HfGa2 (space group Cmcm); DFT-PBEsol; mean atomic volume: 17 A^3/atom; vs measured: HfGa2 (I41/amd): volume 17.36 Å³/atom (diffraction)
Mg2AlSn (space group I4/mmm, #139); DFT (r2SCAN); calculated band gap Eg: 0.0 eV